Computed values

Q: What does DFT (r2SCAN) give for Lu2IrHg (space group Fm-3m)?
A: The mean atomic volume is 20.8 Å³/atom.

Task: estimate the DFT (r2SCAN) result for marcasite iron ditelluride (space group Pnnm, no. 58).
Answer: mean atomic volume 21.2 Å³/atom
Measurements on it find a volume of 21.44 Å³/atom (diffraction).

Q: What does DFT (PBEsol) give for Hf3Re (space group Immm, no. 71)?
A: The mean atomic volume is 19.4 Å³/atom.

Task: estimate the r²SCAN+rVV10 result for Cs2AgCl4 (space group I4/mmm, no. 139).
Answer: mean atomic volume 31.4 Å³/atom

Q: What does DFT (r2SCAN) give for Ta9Cd2C9 (space group I4/mmm, no. 139)?
A: The mean atomic volume is 12.3 Å³/atom.

Q: What does DFT (r2SCAN) give for LiAg2H3S3 (space group Cm, no. 8)?
A: The mean atomic volume is 16.9 Å³/atom.

Q: What does DFT (r2SCAN) give for Tc2O7 (space group Pbca)?
A: The mean atomic volume is 15.8 Å³/atom.
Experimentally, it has a volume of 15.97 Å³/atom (diffraction).

Q: What does DFT (r2SCAN) give for potassium tellurate(IV) (space group P-3, no. 147)?
A: The mean atomic volume is 20.1 Å³/atom.
Experiment gives it a volume of 20.11 Å³/atom (diffraction).

Task: estimate the r²SCAN+rVV10 result for SrMg2N2 (space group P-3m1, no. 164).
Answer: mean atomic volume 14.2 Å³/atom

Task: estimate the DFT (r2SCAN) result for Na3HS (space group R-3c, no. 167).
Answer: mean atomic volume 17.3 Å³/atom

Q: What does DFT (r2SCAN) give for AuAsSe (space group Cm)?
A: The mean atomic volume is 21.8 Å³/atom.

Task: estimate the DFT (r2SCAN) result for AcNi2 (space group Fd-3m).
Answer: mean atomic volume 17.8 Å³/atom

Q: What does DFT (r2SCAN) give for ThSn4Sb5 (space group R-3m, no. 166)?
A: The mean atomic volume is 30.4 Å³/atom.

Task: estimate the r²SCAN+U result for Li5Cu3Co2O10 (space group R-3m, no. 166).
Answer: mean atomic volume 8.3 Å³/atom

Task: estimate the r²SCAN+rVV10 result for strontium chromite (space group P4/mmm, no. 123).
Answer: mean atomic volume 11.0 Å³/atom

Task: estimate the r²SCAN+D4 result for tungsten(VI) dioxydiiodide (space group Imm2, no. 44).
Answer: mean atomic volume 24.8 Å³/atom

Task: estimate the DFT (r2SCAN) result for CeRhPN (space group P4/nmm, no. 129).
Answer: mean atomic volume 16.4 Å³/atom

Task: estimate the DFT (r2SCAN) result for RbSnCl2F (space group Cm).
Answer: mean atomic volume 28.4 Å³/atom

Task: estimate the DFT (r2SCAN) result for Lu3Sc2Ga3O12 (space group Ia-3d, no. 230).
Answer: mean atomic volume 11.8 Å³/atom

Q: What does r²SCAN+rVV10 give for TlCuI2 (space group I4/mcm, no. 140)?
A: The mean atomic volume is 30.6 Å³/atom.

Q: What does DFT (r2SCAN) give for Ca3La3(BO3)5 (space group P63mc, no. 186)?
A: The mean atomic volume is 11.8 Å³/atom.
When Ca3La3(BO3)5 (P63mc) is measured, the volume is 11.81 Å³/atom (293 K, diffraction).

Q: What does r²SCAN+rVV10 give for Sr2YH7 (space group Immm, no. 71)?
A: The mean atomic volume is 12.8 Å³/atom.

Q: What does r²SCAN+rVV10 give for Ba2OBr2 (space group Ibam, no. 72)?
A: The mean atomic volume is 31.0 Å³/atom.

Q: What does DFT (r2SCAN) give for rocksalt ytterbium(II) sulfide (space group Fm-3m, no. 225)?
A: The mean atomic volume is 21.5 Å³/atom.
Measurements on YbS (Fm-3m) find a volume of 22.87 Å³/atom (diffraction).

Q: What does DFT (r2SCAN) give for V2OsSi (space group F-43m, no. 216)?
A: The mean atomic volume is 13.1 Å³/atom.

Task: estimate the optB86b-vdW result for NaSrSCl (space group P4/mmm, no. 123).
Answer: mean atomic volume 25.4 Å³/atom

Q: What does r²SCAN+rVV10 give for ordered RbIn0.5Al0.5F3 (space group Cm, no. 8)?
A: The mean atomic volume is 16.9 Å³/atom.

Task: estimate the DFT (r2SCAN) result for B1 sodium hydride.
Answer: mean atomic volume 13.8 Å³/atom
Experiment gives NaH (Fm-3m) a volume of 14.53 Å³/atom (diffraction).

Task: estimate the r²SCAN+rVV10 result for TlCuMgTe2 (space group I-4m2, no. 119).
Answer: mean atomic volume 27.5 Å³/atom

Task: estimate the DFT (r2SCAN) result for RbCdScTe3 (space group R3m).
Answer: mean atomic volume 34.8 Å³/atom

Q: What does DFT (r2SCAN) give for ordered K0.75Na0.25Ge (space group Cmcm, no. 63)?
A: The mean atomic volume is 30.8 Å³/atom.

Q: What does DFT (r2SCAN) give for SrAlSi (space group P-6m2)?
A: The mean atomic volume is 24.9 Å³/atom.